Simulation summary

Experimentally, Zn4Si2O7(OH)2·H2O (Imm2) has a formation enthalpy of -3865 kJ/mol for Zn4Si2H4O10 (298.15 K, melt solution calorimetry). hemimorphite (Zn4Si2O7(OH)2·H2O) was studied in optB88-vdW, where its E_form equals -1.8 eV atom⁻¹. As measured, Ag8GeS6 (Pna21) has a formation enthalpy of -310 kJ/mol (298 K, EMF). Within r2SCAN-L, argyrodite Ag8GeS6 is found to have an E_form of -0.2 eV atom⁻¹.